DFT results

r2SCAN meta-GGA run on Zr₂TaRh (P4/mmm) finished: volume = 18.9 Å³/atom
r²SCAN+D3(BJ) run on NO₂ (Im-3), at 4 GPa finished: volume = 10.6 Å³/atom; vs experiment: NO2 (Im-3) at ambient pressure: volume 12.94 Å³/atom (100 K, diffraction)
rMS-RPBEl run on Sc4TiVPt6 (C2/m) finished: net magnetic moment = 0.25 μB/atom
DFT-LDA run on IrCoCuAl₃ (P4mm) finished: net magnetic moment = 0.03 μB/atom
rVV10 run on ZnSbP (P3m1) finished: density = 5.626 g/cm³, mean distance to the nearest neighbour = 2.657 Å, lattice constant a = 3.839 Å, lattice constant c = 5.044 Å, mean distance from the Zn site to its 12 nearest neighbours = 3.297 Å
DFT-LDA run on LaOH (F-43m) finished: mean electronic relative permittivity = 5.021, long-wavelength refractive index (mean over directions) = 2.241, birefringence (extraordinary less ordinary index) = 0.000
HSE06 hybrid DFT run on MnAu₂Ga (Fm-3m), +2.4% uniaxial strain along [110], other dimensions held finished: net magnetic moment = 1.14 μB/atom
optPBE-vdW run on Au₄PdSn₃ (Pmm2) finished: formation energy = -0.09 eV/atom
WC run on LiScAuAl (F-43m) finished: hole mass (harmonic mean over directions) = 0.426 m_e
AM05 run on BaAgO₂ (Cmmm) finished: density of states within about 0.4 eV of the Fermi level = 0.254 states/eV per atom
SevenNet-l3i5 (machine-learned potential) run on CoNiW₂As₄ (P-3m1), on the lattice of CoNiW2P4 (remark: without LO-TO splitting) finished: highest zone-center phonon frequency = 292 cm-1
PBEsol+D3(BJ) run on chalcopyrite AgAlS₂ finished: highest zone-centre vibration of the computed cell = 453.3 cm⁻¹